First-principles data

the learned potential PET-MAD, at its own relaxed structure and not DFT's run on Pt₃BiSe₅ (No. 157) finished: average atomic volume at the MLIP-relaxed geometry = 22.47 Å³ per atom, formation energy from geometry optimization with a machine learning interatomic potential alone = -0.464 eV atom⁻¹, energy above the convex hull after relaxation with a machine-learned potential alone = -25 meV per atom
DFT (PBE) run on ErNaCl₄ (No. 13) finished: G = 8.4 GPa, E = 22 GPa
DFT (PBE) run on Cs2NaLuCl6 double perovskite (Fm-3m) finished: cell volume per atom = 31.7 Å³ per atom
DFT (PBE) run on EuCoO3 (Pm-3m) finished: G = 56 GPa, E = 151 GPa
r²SCAN+U+rVV10 run on VMoO3 (R3c) finished: net spin moment = 0.00 μ_B/atom
DFT (PBE) run on PbI₂ (No. 164) finished: formation enthalpy = -0.67 eV atom⁻¹; vs expt.: formation enthalpy -175.5 kJ/mol (standard enthalpy quoted from a thermochemical table)
r²SCAN+D4 run on H6Si2O (Cmc21) finished: theoretical density = 1.01 g/cc, E_compound − E_competing phases = 66 meV per atom
DFT (r2SCAN) run on ScLaBaO₄ (No. 129) finished: calculated band-gap energy = 3.69 eV
DFT (PBE) run on Pd₂YLi (No. 225) finished: formation enthalpy = -0.68 eV atom⁻¹
DFT (r2SCAN) run on MnLaO₃ (No. 204) finished: formation enthalpy = -2.98 eV atom⁻¹; vs expt.: MnLaO3 (Pnma): formation enthalpy -1425 kJ/mol (298.15 K, experimental standard enthalpy)
DFT (PBE) run on Cs₂GeO₃ (No. 36) finished: formation enthalpy = -1.67 eV atom⁻¹
DFT (r2SCAN) run on NiScP (No. 189) finished: G = 83 GPa, E = 210 GPa